First-principles data

1. beta-germanium nitride(0001) surface, 7.8 Å thick: GGA-PBE surface energy 1.9 J/m²
2. orthorhombic SnGeSeS in #38: GGA-PBEsol formation energy -0.3 eV per atom
3. V$_2$Cl$_3$Br$_3$, 2D sheet: LDA+U (remark: doubtful: the cells may differ in a second way, such as a distortion that only some of them made, so their differences needn't come from the stated change) theoretical widest gap near the Fermi level 1.880 eV, theoretical gap between filled and empty levels 0.000 eV
4. gallium nitride, slab cut parallel to the (10-10) plane, ~11 Å thick, outermost Ga replaced by Sc: GGA-PBE electron affinity 2.2 eV
5. cubic CdHg$_3$Se$_4$ in #215: HSE06 theoretical band gap 0.2 eV
6. t-hafnium oxide: revPBE theoretical smallest direct gap 5.005 eV [measured: HfO2 (monoclinic, P21/c): smallest direct gap = 5.61 eV (powder, 300 K, diffuse reflectance)]
7. monoclinic Pb$_2$Ti$_2$P$_3$F$_3$ in #10, carbon incorporated on the phosphorus sublattice (C$_{\mathrm{P}}$) (site 1 of 2), 1/9 substitution: optB88-vdW density of states within about 0.4 eV of the Fermi level 0.416 states/eV per atom
8. trigonal NbMo$_3$CN$_3$ in #156: LDA density of states within about 0.4 eV of the Fermi level 0.374 states/eV per atom